[r2SCAN meta-GGA] potassium nickel iron fluoride (KNiFeF6) [P42/mmc]: site magnetic moment (max.) = 3.96 μ_B, spontaneous magnetization = 0.00 T, E(lowest non-FM order) − E(FM) = -144 meV per magnetic atom
[DFT (PBE)] Ti2TaNb [Fm-3m]: heat of formation = 0.1 eV atom⁻¹
[r2SCAN meta-GGA] nickel niobium sulfide (NiNb3S6) [P6322]: net magnetic moment μ = 0.0 μB per atom
[r2SCAN meta-GGA] LiScW2O8 (lithium scandium double tungstate) [P2]: heat of formation = -2.7 eV atom⁻¹
[r2SCAN meta-GGA] Ta4RuC3 [P-6m2]: volume per atom = 13 Å³/atom
[GW (G0W0@HSE06)] Mg2CoH5 (dimagnesium cobalt pentahydride) [I4mm], start: HSE06: calculated bandgap energy = 1.5 eV [expt.: Mg2CoH5 (P4/nmm): band gap = 2.0 eV (empty Mg p-states to valence band edge, X-ray absorption and emission)]
[DFT (PBE)] BiVO4 [P21/m], no spin: calculated density = 6.41 g/cm³, energy of cohesion = 5.29 eV atom⁻¹ [expt.: BiVO4 (pucherite, Pbcn): density = 6.69 g/cm³]
[r2SCAN meta-GGA] Na2(N3)F [C2/m]: calculated density = 2.28 g/cm³, decomposition energy ΔEd (compound minus competing phases) = 13 meV atom⁻¹, energy of cohesion = 3.96 eV atom⁻¹
[r2SCAN meta-GGA] lanthanum europium hafnium nitride (LaEuHf3N5) [R3m] (remark: the magnetic order is undecided): net magnetic moment μ = 0.7 μB per atom
[r2SCAN meta-GGA] GdCuOSe [P4/nmm]: net magnetic moment μ = 0.0 μB per atom
[a Pourbaix diagram (r2SCAN+U, with tabulated energies of ions and oxides)] spinel zinc cobaltite: maximum percentage of non-O, non-H atoms lost to dissolution or gas evolution at pH 14 from 0.6 to 1.5 V = 0.0 %, Pilling–Bedworth ratio for the O-containing solids formed at the material's least stable point from 0.6 to 1.5 V at pH 14 = 0.0, worst-case Pourbaix instability (pH = 14, E = 0.6 to 1.5 V) = 0.00 eV atom⁻¹
[r2SCAN meta-GGA] Ti2Ni3Be intermetallic [P63/mmc]: shear elastic modulus = 87 GPa, E = 225 GPa
[r2SCAN meta-GGA] YB4 (yttrium tetraboride) [P4/mbm]: B p-projected N(EF) = 0.047 per eV per atom of any kind
[r2SCAN+U] NiFe2O4 (diiron nickel tetraoxide) [P-1]: calculated min. direct gap = 2.00 eV
[r2SCAN+U] copper titanium fluoride (Cu2TiF8) [P-1]: calculated density = 3.83 g/cm³
[r2SCAN meta-GGA] ScW2Re2B5 [Cmcm]: net magnetic moment μ = 0.0 μB per atom
[r2SCAN meta-GGA] yttrium zirconium oxide (Y2ZrO5) [P21/m]: decomposition energy ΔEd (compound minus competing phases) = 27 meV atom⁻¹
[r2SCAN meta-GGA] potassium niobium sulfide (KNbS2) [P63/mmc]: reaction energy for loss of sulfur as a solid = 2.46 eV atom⁻¹, first-step mass loss due to S release = 24.5 %
[r2SCAN meta-GGA] YMnNi [Cmcm]: net magnetic moment μ = 1.1 μB per atom
[DFT (PBE)] iridium lead boride (Ir4PbB4) [P42/n]: shear elastic modulus = 69 GPa, E = 188 GPa
[r2SCAN+D4] S3O4Br6 [C2]: calculated density = 3.15 g/cm³, decomposition energy ΔEd (compound minus competing phases) = 114 meV atom⁻¹
[r2SCAN meta-GGA] Ba2Ca(BO3)2 [C2/m]: calculated density = 4.70 g/cm³, decomposition energy ΔEd (compound minus competing phases) = -35 meV atom⁻¹, energy of cohesion = 6.33 eV atom⁻¹
[PBEsol+DMFT at 600 K, paramagnetic] potassium manganese sulfide (KMnS2) [I-4m2], kelvin: 600: DMFT band gap in the paramagnetic phase = 0.0 eV, largest dynamically screened local magnetic moment along a single axis in the paramagnetic phase (DMFT) = 4.0 μ_B, largest DMFT instantaneous on-site magnetic moment (z component) = 4.15 μ_B
[r2SCAN meta-GGA] platinum indium phosphide (Pt5InP) [P4/mmm]: volume per atom = 16 Å³/atom
[r2SCAN+rVV10] KVO2(OH) [Pm]: volume per atom = 10 Å³/atom
[r2SCAN meta-GGA] vanadium aluminum boride (V3AlB2) [Pmmn]: bulk modulus B0 = 199 GPa
[r2SCAN meta-GGA] lanthanum rhodium boride (LaRh2B3) [P6/mmm]: volume per atom = 13 Å³/atom
[r2SCAN meta-GGA] cesium potassium cadmium phosphide (Cs2KCd3P3) [P-62m], temperature: 300: r2SCAN BTE 4ph share of heat-carrying phonon scattering at T = 300 K = 24 %, phonon MFP at 50% of cumulative κL at 300 K from the Boltzmann transport equation with r2SCAN = 7.1 nm
[r2SCAN+U+rVV10] francium iron chloride (Fr7Fe2Cl11) [C2/m]: site magnetic moment (max.) = 3.55 μ_B, spontaneous magnetization = 0.00 T, E(lowest non-FM order) − E(FM) = -3.3 meV per magnetic atom
[r2SCAN meta-GGA] MnVF4 [Cmmm]: calculated density = 3.97 g/cm³, decomposition energy ΔEd (compound minus competing phases) = 3 meV atom⁻¹, energy of cohesion = 4.87 eV atom⁻¹
[r2SCAN+U+rVV10] cobalt chromium bromide (Co2CrBr6) [Pnnm]: calculated density = 4.84 g/cm³, decomposition energy ΔEd (compound minus competing phases) = 65 meV atom⁻¹
[r2SCAN+rVV10] AuAlTe2 [I-42d]: calculated density = 6.73 g/cm³, decomposition energy ΔEd (compound minus competing phases) = 46 meV atom⁻¹, energy of cohesion = 3.44 eV atom⁻¹